First-principles data

| crystal | space group | system | theory | remark | top optical phonon [cm-1] | lab value |
|---|---|---|---|---|---|---|
| Ba₂TeSeO₆ | Pm | - | SevenNet-l3i5 (machine-learned potential) | without LO-TO splitting | 757 | - |
| PbZrO₂Se | P4/mmm | at a pressure of 2.5 GPa | DFT (PBEsol) | without LO-TO splitting | 437 | - |
| 2H-MoTe₂ | P6₃/mmc | +4.5% (0001) biaxial strain | rev-vdW-DF2 | without LO-TO splitting | 275 | unstrained MoTe2 (P63/mmc): highest zone-centre phonon = 290 cm⁻¹ (micro-Raman) |
| SnReS4 | P-6m2 | - | rVV10 | without LO-TO splitting | 382 | - |